{"compound": "α-MoSi₂", "method": "r2SCAN+rVV10, for the best-conducting or the mean polarisation", "photon energy at which transitions between bands give an ε2 of 1 for the best-conducting or the mean polarisation [eV]": 0.79}
{"compound": "tetragonal ordered Mg₀.₂₅Zn₀.₇₅Te", "space_group": "No. 121", "method": "HSE06 hybrid DFT", "computed band gap [eV]": 2.35, "expt.": "Mg0.25Zn0.75Te (alloy, F-43m): band gap 2.4 eV (UV-vis-NIR transmittance)"}
{"compound": "tetragonal ordered AgIn₀.₅Ga₀.₅Se₂", "space_group": "No. 121", "method": "HSE06 hybrid DFT", "computed least direct gap [eV]": 0.81, "expt.": "AgIn0.5Ga0.5Se2 (alloy, I-42d): band gap 1.4 eV (optical transmission edge)"}
{"compound": "kesterite Ag2ZnGeS4", "space_group": "I-4", "method": "r2SCAN meta-GGA", "electronic permittivity by r2SCAN": 6.48}